CrO2 (I4/m); DFT (r2SCAN); V/N: 11.6 Å3/atom; vs measured: CrO2 (P42/mnm): volume 9.50 Å³/atom (diffraction)
TiMnSr2O6 (Fm-3m); DFT-PBE; V/N: 11.6 Å3/atom
LaSeBr (Pbca); DD-r2SCANH with spin-orbit coupling; smallest vertical gap relative to the band gap E_g, both from DD-r2SCANH: 0.02 eV
TaKS3 (Cmc21); HSEsol; V/N: 27.1 Å3/atom
Cu2BaO3 (P41212); DFT (r2SCAN); theoretical density: 6.21 g/cm3; energy above the lowest-energy combination of other phases: 36 meV/atom; energy of cohesion: 4.52 eV per atom
Co2K5F12 (C2/m); r2SCAN+U (remark: the magnetic order is undecided); largest local moment: 0.92 μ_B; magnetization: 0.04 T
BiKO2 (Fdd2); hybrid DFT (HSE06); theoretical electronic band gap: 3.63 eV
Ti2Mn2AuAl (C2/m); DFT (r2SCAN); largest local moment: 3.41 μ_B; magnetization: 0.46 T; modulus of the electron spin polarization P(E_F): 0.0 %